DFT results

| Formula | Symmetry | System | measured | Theory | Remark | Result |
|---|---|---|---|---|---|---|
| rhombohedral BiIn3O6 (bismuth indium oxide) | R3 | uniaxial strain ∥ [11-20]: +3%, transverse dimensions constant | - | PET-OMAD-S (machine-learned potential) | - | strain energy 8.791 meV atom⁻¹; uniaxial tensile stress (negative in compression) 6.777 GPa |
| As3In2GaSe6Te3 | - | free-standing 2D crystal, cell parameters taken from Sb3In2GaSe6Te3 | - | HSE06 | doubtful | E_vac − E_CBM 4.17 eV |
| AlN (aluminum nitride) | - | uniaxial strain ∥ [0001]: +1%, transverse dimensions constant | - | SevenNet-l3i5+D3(BJ) (machine-learned potential) | - | strain energy 1.138 meV atom⁻¹; uniaxial tensile stress (negative in compression) 3.495 GPa |
| trigonal SnSi5Ge6 | P3m1 | biaxial ε_∥ = -3%, (0001) plane | - | PBEsol | - | V/N 21.3 Å3/atom |
| InGaS2 | - | sheet, +1.5% biaxial strain in its plane | - | PBEsol | - | computed electronic band gap 1.73 eV |
| Ta3W2Cr3N4 | P4mm | +2.4% biaxial strain in the (001) plane, other dimensions held | - | PET-OMAD-S (machine-learned potential) | - | strain energy 30.55 meV atom⁻¹; ⟨σ_∥⟩ (tension positive) 17.02 GPa |
| RuMo3Si8 | Cmmm | - | - | PET-OMat-S (machine-learned potential) | without LO-TO splitting | highest Γ-point phonon frequency 424 cm^-1 |
| monoclinic Sc2O3 (scandium oxide) | C2/m | cell parameters taken from In2O3 | - | PBEsol | doubtful | reciprocal of the direction-averaged inverse hole effective mass 1.967 m_e |
| tetragonal PbCdS2 (lead cadmium sulfide) | P4/mmm | P = 6 GPa | - | PBE | - | (V − V_0)/V_0 -8.195 % |
| zinc blende SiC | - | uniaxial strain ε = -1.2% along [001] | unstrained SiC (3C, F-43m): smallest direct gap 6.0 eV (298 K) | WC | - | computed direct band gap 4.460 eV |
| trigonal intermetallic TiTaW2 | P-3m1 | uniaxial strain ε = +2% along [11-20] | - | LAK | - | density of electronic states g(E) within roughly 0.4 eV on either side of the Fermi level 0.969 states/eV per atom; strain energy 3.634 meV atom⁻¹; uniaxial tensile stress (negative in compression) 3.743 GPa |
| orthorhombic perovskite SrZrO3 | Pnma | uniaxial strain ∥ [010]: +1.5%, transverse dimensions constant | - | PBE | - | computed direct band gap 3.792 eV |
| cubic ScN | - | biaxial ε_∥ = +3%, (111) plane | unstrained ScN (Fm-3m): volume 10.94 Å³/atom (diffraction) | PBE | - | V/N 12.1 Å3/atom |
| TaMo | Cmmm | - | - | PBE | without LO-TO splitting | highest Γ-point phonon frequency 214 cm^-1 |
| NaCl-type InP | - | - | InP (cubic, F-43m): density 4.79 g/cm³ | r²SCAN | - | ρ 5.835 g/cc; average nearest-neighbor distance ⟨d_NN⟩ 2.748 Å; cell parameter a 5.495 Å; shortest In nearest-neighbor distance 2.748 Å |
| orthorhombic SiSe2 | Ibam | +1.5% biaxial strain in (100), no Poisson relaxation | - | HSE06@PBE | - | computed direct band gap 2.797 eV |
| hexagonal SiO2 | P6_322 | biaxial ε_∥ = +1.5%, (11-20) plane | unstrained SiO2 (P42/mnm): optical gap 8.75 eV (single crystal, 290 K, optical absorption threshold) | PBE | - | computed direct band gap 5.412 eV |
| monoclinic HfTi2Ni2Si3 (hafnium titanium nickel silicide) | Pm | - | - | PET-OMat-S (machine-learned potential) | - | Voigt–Reuss–Hill shear modulus 48.94 GPa; E_VRH 129.9 GPa; VRH Poisson's ratio 0.327; isotropic aggregate V_P 5.317 km s⁻¹; transverse acoustic velocity v_T in polycrystalline form 2.697 km s⁻¹; elastic Debye temperature θ_D 367.5 K |
| rhombohedral Mg4Zn3O7 (magnesium zinc oxide) | R3m | biaxial ε_∥ = +0.5%, (0001) plane | - | PBE | - | V/N 10.0 Å3/atom |
| wurtzite AlAs | P6_3mc | biaxial ε_∥ = +3.6%, (10-10) plane | unstrained AlAs (zinc blende, F-43m): highest zone-centre phonon 363 cm⁻¹ (Raman) | PBEsol | without LO-TO splitting | highest Γ-point phonon frequency 342 cm^-1 |
| tetragonal La2ScAlO6 (lanthanum scandium aluminum oxide) | I4/m | biaxial ε_∥ = +1.6%, (001) plane | - | r²SCAN | - | strain energy 5.674 meV atom⁻¹; ⟨σ_∥⟩ (tension positive) 4.864 GPa |
| orthorhombic SnGe2SiO8 | Immm | - | - | HSE06@PBE | - | computed direct band gap 3.818 eV |
| tetragonal BaC2 | I4/mmm | - | - | PBEsol | - | computed direct band gap 2.120 eV |
| tetragonal intermetallic LuVHg | I4mm | - | - | r²SCAN | not the ground state | density of electronic states g(E) within roughly 0.2 eV on either side of the Fermi level 0.383 states/eV per atom; mean Fermi speed 3.185 10⁵ m/s; near-E_F spin polarization -41.30 %; maximum local spin moment 2.806 Bohr magnetons |